Within GGA-PBEsol, NaMg<sub>4</sub>Sc intermetallic (F-43m, no. 216) is found to have a unit-cell edge length a of 8.399 angstrom.

Experimentally, MgGeN2 (Pna21) has a = 5.502, b = 6.625, c = 5.184 Å (293 K, powder XRD, on the paper's own axes) and a density of 4.41 g/cm³ (X-ray density, X-ray powder diffraction). Within GGA-PBE, orthorhombic MgGeN<sub>2</sub> is found to have a unit-cell edge length a of 5.554 angstrom, a lattice parameter b of 6.666 angstrom, a cell parameter along the c axis of 5.228 angstrom, a crystallographic density D<sub>x</sub> of 4.288 g/cm^3, an average distance from each atom to its closest neighbor of 1.931 angstrom and a shortest interatomic distance d<sub>min</sub> of 1.871 angstrom.